DFT results

PET-MAD-S 1.6 (machine-learned potential) predicts that Ba3 Ge2 Zn4 in C2/m, No. 12 has a cell volume per atom of 28 Å^3/atom.
DFT-PBEsol predicts that Co1 Rh1 Ti4 in P4/mmm, No. 123 has a cell volume per atom of 14 Å^3/atom.
DFT-PBEsol predicts that Cu4 Ni1 Pt4 in I4/mmm, No. 139 has a cell volume per atom of 13 Å^3/atom.
EAM (force field) predicts that Cu9 Ni1 Pt2 in P-3m1, No. 164 has a cell volume per atom of 12 Å^3/atom.
DFT-PBEsol gives Ga8 Ge3 O4 Si1 in C2, No. 5 a cell volume per atom of 17 Å^3/atom.
DFT-r2SCAN predicts that monoclinic FeAsO₄ in P2₁/c, No. 14 (remark: not the ground state) has a cell volume per atom of 13 Å^3/atom. Experimentally, it has a volume of 12.36 Å³/atom (diffraction).
DFT-PBEsol gives Al2 Pd1 in Fm-3m, No. 225 a cell volume per atom of 17 Å^3/atom.
rigid-ion Morse (force field) gives ZrTiO4 in Cm a cell volume per atom of 14 Å^3/atom.
DFT-HSE06 gives Ag3 Hg2 In3 Se2 Te6 in P1, No. 1 a cell volume per atom of 33 Å^3/atom.
DFT-PBEsol predicts that Bi1 Ca1 Mg1 P1 Sr1 in Cmc2₁, No. 36 has a cell volume per atom of 28 Å^3/atom.
PET-OMAD-S+D3(BJ) (machine-learned potential) gives Br4 I2 K2 Te1 in C2/m, No. 12 a cell volume per atom of 33 Å^3/atom.
DFT (LDA) predicts that As1 F4 N2 P1 in Cm, No. 8 has a cell volume per atom of 13 Å^3/atom.
DFT-r2SCAN gives Au1 Ba6 Ni1 in P-31c, No. 163 a cell volume per atom of 51 Å^3/atom.
DFT-PBEsol predicts that Hg4 Mg2 S2 Se1 Te3 in P1, No. 1 has a cell volume per atom of 30 Å^3/atom.
DFT-PBEsol gives Ag3 In1 Pd3 Sb1 in Imm2, No. 44 a cell volume per atom of 17 Å^3/atom.
DFT-r2SCAN gives Sc2Nb3C4 in C2/m a cell volume per atom of 13 Å^3/atom.